Computed values

Task: estimate the r2SCAN+rVV10 result for sillenite Bi$_{12}$SiO$_{20}$.
Answer: calculated band gap 2.85 eV
Experiment gives it a band gap of 3.25 eV (single crystal, spectroscopic ellipsometry).

Task: estimate the r2SCAN, of the electrons alone, at long wavelengths result for Hf3GeO8 (I-42m).
Answer: refractive index 2.126 and birefringence 0.078

Task: estimate the optB86b-vdW result for Ge2Te3 (P-31m).
Answer: formation energy -0.03 eV/atom

Task: estimate the r2SCAN result for Ti$_6$CSe$_2$ (P$\bar{6}$2m).
Answer: volume 14.3 Å³/atom